DFT results

DFT-r2SCAN predicts that Ni3PdB2 (Fmm2) has a mean atomic volume of 9 Å^3/atom. r²SCAN+rVV10 predicts that B3 AlAs has a mean atomic volume of 23 Å^3/atom. Experimentally, AlAs (F-43m) has a volume of 22.67 Å³/atom (diffraction). DFT-r2SCAN predicts that the iron nickel telluride FeNi2Te (I4/mmm, tetragonal) has a mean atomic volume of 17 Å^3/atom. r²SCAN+U+rVV10 gives the tungsten molybdenum oxide WMoO6 (P21/c, monoclinic) a mean atomic volume of 12 Å^3/atom.